Computed values

| crystal | space group | case | method | result | observed |
|---|---|---|---|---|---|
| Ca3O2Se | P-3m1, no. 164 | - | DFT-PBEsol | elastic constant C13 48.77 GPa; elastic constant C33 154.1 GPa; elastic constant C44 61.79 GPa; Poisson's ratio (Hill average) 0.237; longitudinal speed of sound in a polycrystal 6.414 km/s; transverse speed of sound in a polycrystal 3.767 km/s | - |
| Au3CsSe2 | P-3m1, no. 164 | - | DFT-PBEsol | elastic constant C13 11.25 GPa; elastic constant C33 11.88 GPa; elastic constant C44 11.45 GPa; Poisson's ratio (Hill average) 0.297; longitudinal speed of sound in a polycrystal 1.627 km/s; transverse speed of sound in a polycrystal 0.875 km/s | - |
| Al3AsSb2 | I-4m2, no. 119 | - | DFT-PBEsol | elastic constant C13 44.40 GPa; elastic constant C33 86.29 GPa; elastic constant C44 39.69 GPa; Poisson's ratio (Hill average) 0.274; Vickers hardness (empirical estimate) 4.733 GPa; longitudinal speed of sound in a polycrystal 4.966 km/s | - |
| LiO2Sc | P41212, no. 92 | - | DFT-PBEsol | elastic constant C13 58.68 GPa; elastic constant C33 123.6 GPa; elastic constant C44 30.09 GPa; Poisson's ratio (Hill average) 0.372 | - |
| K2PPb2Sb | P3m1, no. 156 | - | DFT-PBE | elastic constant C13 12.42 GPa; elastic constant C33 24.53 GPa; elastic constant C44 10.77 GPa; Poisson's ratio (Hill average) 0.260; longitudinal speed of sound in a polycrystal 2.606 km/s; transverse speed of sound in a polycrystal 1.485 km/s | - |
| Li2TaNbO6 | R-3 | - | DFT-PBE | elastic constant C13 97.84 GPa; elastic constant C33 275.6 GPa; elastic constant C44 111.0 GPa; Poisson's ratio (Hill average) 0.220; longitudinal speed of sound in a polycrystal 6.840 km/s; transverse speed of sound in a polycrystal 4.097 km/s | - |
| AlLuO6Sc2 | R3, no. 146 | - | DFT-PBE | elastic constant C13 109.2 GPa; elastic constant C33 253.3 GPa; elastic constant C44 83.36 GPa; Poisson's ratio (Hill average) 0.301; longitudinal speed of sound in a polycrystal 7.170 km/s; transverse speed of sound in a polycrystal 3.827 km/s | - |
| B2V | P6/mmm, no. 191 | same cell size and shape as TaB2 | DFT-PBEsol | elastic constant C13 35.41 GPa; elastic constant C33 239.1 GPa; elastic constant C44 116.4 GPa; Poisson's ratio (Hill average) 0.118; longitudinal speed of sound in a polycrystal 8.838 km/s; transverse speed of sound in a polycrystal 5.817 km/s | - |
| PtAl2 | I4/mmm | - | DFT-PBEsol | elastic constant C13 91.65 GPa; elastic constant C33 364.2 GPa; elastic constant C44 100.1 GPa; Poisson's ratio (Hill average) 0.369 | - |
| hcp Os | - | - | optB86b-vdW | elastic constant C13 234.9 GPa; elastic constant C33 848.9 GPa; elastic constant C44 258.2 GPa; Poisson's ratio (Hill average) 0.239; longitudinal speed of sound in a polycrystal 5.894 km/s; transverse speed of sound in a polycrystal 3.451 km/s | C13 = 217.8 GPa (single crystal, 300 K), C33 = 819.9 GPa (single crystal, 300 K), C44 = 259.2 GPa (single crystal, 300 K), Poisson's ratio = 0.25 (hexagonal, 293 K), longitudinal speed of sound = 5750 m/s (polycrystal, 293 K), transverse speed of sound = 3340 m/s (hcp) |
| stumpflite (PtSb) | - | initial structure: P63/mmc | DFT-PBEsol | elastic constant C13 104.5 GPa; elastic constant C33 262.3 GPa; elastic constant C44 29.83 GPa; Poisson's ratio (Hill average) 0.385; longitudinal speed of sound in a polycrystal 3.854 km/s; transverse speed of sound in a polycrystal 1.667 km/s | - |
| HfTaC2 | P4/mmm | - | DFT-PBE | elastic constant C13 117.4 GPa; elastic constant C33 619.4 GPa; elastic constant C44 184.3 GPa; Poisson's ratio (Hill average) 0.207; longitudinal speed of sound in a polycrystal 6.431 km/s; transverse speed of sound in a polycrystal 3.910 km/s | - |
| moncheite (PtTe2) | - | - | r2SCAN+rVV10 | elastic constant C13 32.48 GPa; elastic constant C33 46.45 GPa; elastic constant C44 30.03 GPa; Poisson's ratio (Hill average) 0.246 | - |
| HfN2Zr | P4/mmm, no. 123 | same cell size and shape as ZrTiN2 | DFT-PBEsol | elastic constant C13 138.7 GPa; elastic constant C33 899.9 GPa; elastic constant C44 131.5 GPa; Poisson's ratio (Hill average) 0.276; longitudinal speed of sound in a polycrystal 7.549 km/s; transverse speed of sound in a polycrystal 4.200 km/s | - |
| Al2GaN4Sc | P3m1, no. 156 | - | DFT-PBEsol | elastic constant C13 114.1 GPa; elastic constant C33 290.9 GPa; elastic constant C44 50.93 GPa; Poisson's ratio (Hill average) 0.319; longitudinal speed of sound in a polycrystal 8.303 km/s; transverse speed of sound in a polycrystal 4.285 km/s | - |
| AlGaP2 | R3m, no. 160 | same cell size and shape as GaAlAs2 | DFT-r2SCAN | elastic constant C13 13.23 GPa; elastic constant C33 130.1 GPa; elastic constant C44 43.79 GPa; Poisson's ratio (Hill average) 0.146; longitudinal speed of sound in a polycrystal 6.368 km/s; transverse speed of sound in a polycrystal 4.101 km/s | - |
| AlO6Pb2Ta | P4/mmm, no. 123 | - | DFT (LDA) | elastic constant C13 124.7 GPa; elastic constant C33 328.5 GPa; elastic constant C44 112.3 GPa; Poisson's ratio (Hill average) 0.261; longitudinal speed of sound in a polycrystal 5.988 km/s; transverse speed of sound in a polycrystal 3.406 km/s | - |
| Cd6S5Se | P3m1 | - | DFT-PBEsol | elastic constant C13 43.39 GPa; elastic constant C33 93.43 GPa; elastic constant C44 14.55 GPa; Poisson's ratio (Hill average) 0.369; longitudinal speed of sound in a polycrystal 4.077 km/s; transverse speed of sound in a polycrystal 1.859 km/s | - |
| GeNbTa | P3m1, no. 156 | - | DFT-PBE | elastic constant C13 138.4 GPa; elastic constant C33 244.2 GPa; elastic constant C44 72.21 GPa; Drude plasma energy (mean over directions) 4.438 eV; Drude plasma energy (in the basal plane) 4.423 eV; Poisson's ratio (Hill average) 0.398 | - |
| AlGaSe4Zn | I-4, no. 82 | - | DFT-PBEsol | elastic constant C13 33.21 GPa; elastic constant C33 67.54 GPa; elastic constant C44 36.12 GPa; Poisson's ratio (Hill average) 0.247; longitudinal speed of sound in a polycrystal 3.993 km/s; transverse speed of sound in a polycrystal 2.315 km/s | - |
| CuInS2 | P63/mmc, no. 194 | - | PBEsol+U | elastic constant C13 52.43 GPa; elastic constant C33 219.1 GPa; elastic constant C44 0.45 GPa; Poisson's ratio (Hill average) 0.423 | - |
| MgS2SeZn2 | P3m1, no. 156 | - | DFT-PBE | elastic constant C13 35.83 GPa; elastic constant C33 109.7 GPa; elastic constant C44 21.71 GPa; Poisson's ratio (Hill average) 0.313; longitudinal speed of sound in a polycrystal 5.053 km/s; transverse speed of sound in a polycrystal 2.636 km/s | - |
| AsGa3P2 | I-4m2, no. 119 | - | DFT-PBE | elastic constant C13 48.63 GPa; elastic constant C33 115.6 GPa; elastic constant C44 59.45 GPa; Poisson's ratio (Hill average) 0.227; Vickers hardness (empirical estimate) 7.174 GPa; longitudinal speed of sound in a polycrystal 5.527 km/s | - |
| MgB2HfO6 | R-3 | - | DFT-PBEsol | elastic constant C13 84.38 GPa; elastic constant C33 193.9 GPa; elastic constant C44 69.20 GPa; Poisson's ratio (Hill average) 0.266; longitudinal speed of sound in a polycrystal 6.860 km/s; transverse speed of sound in a polycrystal 3.873 km/s | - |
| CuZnS2 | P3m1 | - | DFT-PBEsol | elastic constant C13 59.21 GPa; elastic constant C33 157.8 GPa; elastic constant C44 21.77 GPa | - |
| HgS2Zn | P63mc, no. 186 | - | DFT-PBEsol | elastic constant C13 47.95 GPa; elastic constant C33 127.8 GPa; elastic constant C44 19.60 GPa; Poisson's ratio (Hill average) 0.349; longitudinal speed of sound in a polycrystal 3.942 km/s; transverse speed of sound in a polycrystal 1.897 km/s | - |
| BiSbSe2Te | R3m | - | PBE+D3(BJ) | elastic constant C13 26.71 GPa; elastic constant C33 49.21 GPa; elastic constant C44 31.15 GPa; Poisson's ratio (Hill average) 0.242 | - |
| delta-NW | P-6m2, no. 187 | - | DFT-r2SCAN | elastic constant C13 281.6 GPa; elastic constant C33 728.5 GPa; elastic constant C44 126.2 GPa; Poisson's ratio (Hill average) 0.303; longitudinal speed of sound in a polycrystal 6.314 km/s; transverse speed of sound in a polycrystal 3.355 km/s | - |
| Al2AsP | R3m, no. 160 | - | RPBE | elastic constant C13 34.27 GPa; elastic constant C33 144.1 GPa; elastic constant C44 38.01 GPa | - |
| Al2As3Ga4P3 | P3m1, no. 156 | - | DFT-PBE | elastic constant C13 29.66 GPa; elastic constant C33 156.1 GPa; elastic constant C44 35.83 GPa; Poisson's ratio (Hill average) 0.242; Vickers hardness (empirical estimate) 6.631 GPa; longitudinal speed of sound in a polycrystal 5.645 km/s | - |
| Hf2N2S | P-3m1, no. 164 | - | DFT-r2SCAN | elastic constant C13 103.0 GPa; elastic constant C33 290.5 GPa; elastic constant C44 102.3 GPa; Poisson's ratio (Hill average) 0.288; longitudinal speed of sound in a polycrystal 5.551 km/s; transverse speed of sound in a polycrystal 3.030 km/s | - |
| Li2O6SbTa | R-3, no. 148 | - | AM05 | elastic constant C13 102.6 GPa; elastic constant C33 244.8 GPa; elastic constant C44 114.8 GPa; Poisson's ratio (Hill average) 0.223; longitudinal speed of sound in a polycrystal 6.572 km/s; transverse speed of sound in a polycrystal 3.925 km/s | - |